Computed values

In experiments on unstrained InGaS3 (P61), the band gap is 2.73 eV (imaging spectroscopic ellipsometry). HSE06+D3(BJ) predicts that InGaS3 (Cmc21) (+1% uniaxial strain along [001]) has a calculated direct gap Eg,dir of 2.868 eV.